Computed values

Compound	Space group	System	Method	Average volume per atom [Å³ per atom]	experimental value
AlAsGeSe	P3m1	-	optB88-vdW	25.4	-
aluminium antimonide	F-43m	under biaxial strain of -2% in the (111) plane	GGA-PBEsol	28.3	unstrained AlSb (F-43m): volume = 28.86 Å³/atom (diffraction)
CaZnSSe	P-4m2	-	PET-OMat-S (machine-learned potential)	27.3	-
Ta3W2Mo	Cmmm	-	AM05	16.3	-
ScTi2InN	P4/mmm	-	PET-OMat-S (machine-learned potential)	15.8	-
Ag6Si	C2/m	-	HISS	17.2	-
Mg2ZrIn5	C222	-	GGA-PBEsol	22.8	-
ZrN	R3m	-	r2SCAN+SOC	12.3	ZrN (Fm-3m): volume = 11.99 Å³/atom (diffraction)